First-principles data

formula; symmetry; system; functional; remark; result; lab value
trigonal GaAlN₂; P3m1, trigonal; -; DFT (r2SCAN); -; "crystal density 4.742 g/cm³; nearest-neighbor distance averaged over all atoms 1.906 angstrom; lattice parameter a 3.145 angstrom; cell parameter along the c axis 5.097 angstrom; minimum distance from Ga to any other atom 1.934 angstrom"; -
tetragonal Ga₂AlSb₃; I4̄m2, tetragonal; (001) biaxial strain, ε = -2%; MACE-MPA-0 (machine-learned potential); without LO-TO splitting; ω_max(Γ) 297 cm^-1; -
tetragonal Li₂CaSiO₄; I4̄2m, tetragonal; -; DFT-PBEsol; -; "lattice parameter a 5.024 angstrom; cell parameter along the c axis 6.441 angstrom; crystal density 2.983 g/cm³; nearest-neighbor distance averaged over all atoms 1.814 angstrom; shortest bond length from O to its first coordination sphere 1.648 angstrom; longest center-to-vertex distance in the O coordination polyhedron 1.648 angstrom"; a = 5.047, c = 6.486 Å (tetragonal I-42m)
cubic ZnCdGa₄O₈; F4̄3m, cubic; external pressure of 5 GPa; DFT-PBEsol; -; theoretical band gap 2.14 eV; -
orthorhombic CoNi₂Si₆; Immm, orthorhombic; (001) biaxial strain, ε = -1.6%; DFT (LDA); -; "mean density of states in a window of roughly ±0.2 eV centred on EF 0.139 states/eV per atom; strain energy 7.331 meV per atom; average of the two in-plane principal stresses (tension taken as positive) -5.848 GPa"; -
K2AgInCl6; Fm-3m; -; PET-OMAD-S (machine-learned potential); -; mean atomic volume 27.0 Å^3/atom; -
trigonal WMo₂CrN₄; P3m1, trigonal; -; DFT-PBEsol; -; mean density of states in a window of roughly ±0.2 eV centred on EF 0.500 states/eV per atom; -
monoclinic Pb₂HfGeN₄; Cm, monoclinic; +1% [100] uniaxial strain; DFT-PBE; -; effective mass of electrons 0.54 m₀; -
Cd5S3Se2; I-4m2; -; DFT-PBEsol; -; "lattice parameter a 4.195 angstrom; cell parameter along the c axis 29.57 angstrom; crystal density 5.209 g/cm³; nearest-neighbor distance averaged over all atoms 2.558 angstrom"; -
monoclinic ZnSnF₆; Pm, monoclinic; -4.5% biaxial strain in (100), no Poisson relaxation; DFT-PBE; doubtful; strain energy 23.89 meV per atom; -
monoclinic Cd₄SeSTe₂; Pm, monoclinic; -; hybrid DFT (HSE06); -; theoretical lowest direct band-gap energy E_dir 0.706 eV; -
tetragonal Ga₄P₃As; P4̄m2, tetragonal; (001) biaxial strain, ε = -0.8%; SevenNet-l3i5 (machine-learned potential); -; mean atomic volume 21.3 Å^3/atom; -
tetragonal CuSe₃; P4/mmm, tetragonal; -; r2SCAN+D3(BJ); doubtful; "mean density of states in a window of roughly ±0.2 eV centred on EF 0.341 states/eV per atom; ⟨vF⟩ 12.40 10⁵ m/s"; -
cubic K₃Sb; -; external pressure of 3 GPa; GW (G0W0 from LDA); -; theoretical band gap 2.55 eV; K3Sb (cubic, Fm-3m): band gap 1.4 eV (p-type)
SnGeSe4; -; sheet; HSE06@PBE; -; valence band maximum below the vacuum level 6.14 eV; -
hexagonal LiIr; P6̄m2, hexagonal; -; DFT-PBE; -; mean atomic volume 13.5 Å^3/atom; volume 13.36 Å³/atom (diffraction)
NbHfO4; Cmmm; at 8 GPa; DFT (r2SCAN); -; theoretical band gap 0.00 eV; -
monoclinic La₃LuO₆; Cm, monoclinic; -; DFT-PBEsol; -; effective mass of electrons 1.37 m₀; -
Ruddlesden-Popper Sr₂TiO₄; I4/mmm, tetragonal; external pressure of 2 GPa; WC; -; hole eff. mass (directional harmonic avg.) 1.384 m₀; -
tetragonal CuIn₂PS₂; I4̄m2, tetragonal; -; DFT-PBEsol; -; formation enthalpy -0.41 eV per atom; -
cubic Sc₃La; Fm3̄m, cubic; -; DFT-PBE; -; bulk modulus B 46 GPa; -
beta-Sn₃N₄; -; (0001) biaxial strain, ε = -2%; SCAN; -; "strain energy 10.14 meV per atom; average of the two in-plane principal stresses (tension taken as positive) -4.726 GPa"; -
Ta6AlSnC4; P-6m2; -; DFT-PBEsol; -; mean atomic volume 13.5 Å^3/atom; -
hcp Fe; P6₃/mmc, hexagonal; -; PET-OMat-S (machine-learned potential); -; "GH 130.1 GPa; E_Hill 322.5 GPa; energy relative to the body-centred cubic (bcc) structure 58.34 meV per atom"; "Fe (Im-3m): shear modulus 81.6 GPa (293 K); Fe (cubic): Young's modulus 205.87 GPa (298 K)"